{"compound": "K2NaTaNb2O9", "space_group": "Pm", "method": "PBE", "mean atomic volume [Å³ per atom]": 13.1}
{"compound": "α-quartz SiO2", "method": "MACE-MPA-0 (machine-learned potential)", "mean atomic volume [Å³ per atom]": 13.4, "experiment": "volume 12.56 Å³/atom (298 K, diffraction)"}
{"compound": "Rb2Ag8Te3Se3", "space_group": "No. 25", "method": "MACE-MPA-0 (machine-learned potential)", "mean atomic volume [Å³ per atom]": 27.5}
{"compound": "HfSiO4", "space_group": "No. 14", "method": "SevenNet-l3i5 (machine-learned potential)", "mean atomic volume [Å³ per atom]": 10.1, "experiment": "HfSiO4 (I41/amd): volume 10.73 Å³/atom (diffraction)"}